We ran optB88-vdW on monoclinic Si7C (No. 6) and found that its calculated E_g is 0.00 eV. We ran GGA-PBEsol on tetragonal PdIr2Zr (No. 123) (with the lattice vectors of ZrIr2Ni) and found that its ab-plane ρ × λ is 8.102 10⁻¹⁶ Ω m² and its out-of-plane (c-axis) ρλ product is 10.87 10⁻¹⁶ Ω m². When trigonal Pt3HfS6Se2 (No. 156) is calculated with HSE06+D3(BJ), the calculated E_g is 0.30 eV. We ran B3LYP on tetragonal RbCl2F (No. 123) and found that its wavenumber of the lowest-lying optical phonon at the Brillouin zone centre (negative if imaginary) is 57.45 cm-1. We ran PET-OMat-S (machine-learned potential) on trigonal MgCd2STe2 (No. 156) and found that its isotropic shear modulus μ (Hill approximation) is 12.96 GPa, its polycrystalline Young's modulus (Hill) is 35.00 GPa, its C11 is 59.58 GPa, its C12 is 29.56 GPa, its C13 is 25.60 GPa and its C33 is 69.05 GPa. We ran PET-MAD-S 1.6+D3(BJ) (machine-learned potential) on Li2AgBiCl6 (R3) (remark: without LO-TO splitting) and found that its top zone-centre optical mode is 280 cm-1. We ran HSE on tetragonal SnCu2LaGe (No. 107) and found that its cell volume per atom is 20.0 Å³ per atom. When AgCu6Ge (P-6m2) is calculated with r2SCAN+rVV10, the E_form is 0.04 eV per atom. When TePI (P3m1) is calculated with rVV10, the largest normal-mode wavenumber at the simulation cell's Brillouin-zone center is 282.8 cm-1. When trigonal MoW3S3Se5 (No. 156) (at 1.5 GPa) is calculated with HSE06+D3(BJ), the calculated direct gap E_g,dir is 1.584 eV. In the lab, SnPd (Pnma) shows a volume of 18.74 Å³/atom (diffraction). When hexagonal SnPd (No. 194) is calculated with r²SCAN, the cell volume per atom is 20.1 Å³ per atom. We ran TASK on monoclinic Al2In4AsPSb4 (No. 5) and found that its calculated direct gap E_g,dir is 0.892 eV. We ran optB88-vdW on half-Heusler PtHfGe (No. 216) (+3.6% axial strain along [001] at fixed cross-section) and found that its E_strained − E_unstrained is 15.40 meV per atom and its stress along the uniaxial loading direction (positive for tension) is 6.723 GPa. When tetragonal HgCd2MgSe4 (No. 121) is calculated with GGA-PBEsol, the cell volume per atom is 27.8 Å³ per atom. When trigonal PbCaSO6 (No. 149) is calculated with GGA-PBEsol, the m_e* is 0.42 mₑ. We ran r²SCAN on CdHg4S3Te2 (R3m) and found that its wavenumber of the lowest-lying optical phonon at the Brillouin zone centre (negative if imaginary) is 15.86 cm-1. We ran PET-OMAD-S (machine-learned potential) on TiV2Ga3 (Cmmm) and found that its isotropic shear modulus μ (Hill approximation) is 64.04 GPa, its polycrystalline Young's modulus (Hill) is 166.6 GPa, its Poisson's ratio (Hill) is 0.301, its longitudinal wave velocity of the polycrystalline aggregate is 5.637 km s⁻¹, its polycrystalline transverse sound velocity is 3.008 km s⁻¹ and its Debye temperature from elastic constants is 414.8 K. When Lu5C (R-3m) (on the lattice of Sc5C) is calculated with GGA-PBEsol (remark: without LO-TO splitting), the top zone-centre optical mode is 477 cm-1. We ran r2SCAN+rVV10 on orthorhombic AlMoO4 (No. 65) (remark: doubtful: it includes the strain energy of another functional's geometry) and found that its E_form is -2.68 eV per atom. When trigonal In2TiZrSc2 (No. 164) is calculated with HSE, the net magnetization is 0.60 Bohr magnetons per atom. We ran GGA-PBEsol on monoclinic NiV (No. 11) and found that its N(E) within ~0.2 eV of E_F is 1.221 states/eV per atom and its ⟨v_F⟩ is 2.493 10⁵ m/s. We ran DFT-LDA on orthorhombic TiTaNb2Si2 (No. 71) and found that its N(E) within ~0.4 eV of E_F is 0.591 states/eV per atom. In experiments on TiO2 (rutile, P42/mnm), the static permittivity is 100 (298 K). We ran GGA-PBEsol on orthorhombic TiO2 (No. 59) and found that its total (electronic + ionic) dielectric constant is 27.4. When trigonal ZnMg3O4 (No. 156) (uniaxial [0001] strain of -2%) is calculated with BLYP, the E_strained − E_unstrained is 2.515 meV per atom and the stress along the uniaxial loading direction (positive for tension) is -3.135 GPa. We ran GGA-PBEsol on chalcopyrite AlAgSe2 (uniaxial [100] strain of +2%) (remark: without LO-TO splitting) and found that its top zone-centre optical mode is 353 cm-1. We ran WC on orthorhombic MoMn3 (No. 71) ((001) in-plane biaxial strain of -1.6%) and found that its calculated E_g is 0.00 eV. We ran r²SCAN on KLuSe2 (P-3m1) (+2% biaxial strain in the (10-10) plane, other dimensions held) and found that its total (electronic + ionic) dielectric constant is 12.1. When trigonal Ga2CaSi2 (No. 164) is calculated with GGA-PBEsol (remark: doubtful: two programs disagree under PBEsol), the out-of-plane (c-axis) ρλ product is 46.48 10⁻¹⁶ Ω m². In the lab, Fe2CoSi (inverse Heusler Xa (Hg2CuTi type), F-43m) shows a saturation moment per atom of 1.248 μB. When Fe2CoSi (C2/m) is calculated with r²SCAN, the net magnetization is 1.52 Bohr magnetons per atom. Experimentally, unstrained Hf2Ge (I4/mcm) has a band gap of 0 eV (metallic, no gap). We ran HSE on Hf2Ge (I4/mcm) (+1% uniaxial strain along [110]) and found that its calculated E_g is 0.00 eV. Experimentally, V3Ge (Pm-3n) has a resistivity of 113.1 μΩ cm and an electron–phonon coupling constant of 0.61 (by McMillan's formula, McMillan formula from Tc and the calorimetric Debye temperature). When V3Ge (P4/mmm) is calculated with GGA-PBEsol, the 300 K lattice-scattering resistivity in the basal plane is 68.49 μΩ·cm, the 300 K lattice-scattering resistivity along c is 43.79 μΩ·cm, the electron-phonon mass enhancement parameter λ is 0.733 and the electron mean free path (EMFP) at 300 K is 1.962 nm. When Cs2TaNbO6 (Imm2) is calculated with GGA-PBEsol (remark: doubtful: it relaxed to a cell whose proportions differ from the given one's by over 8%), the cell volume per atom is 16.9 Å³ per atom.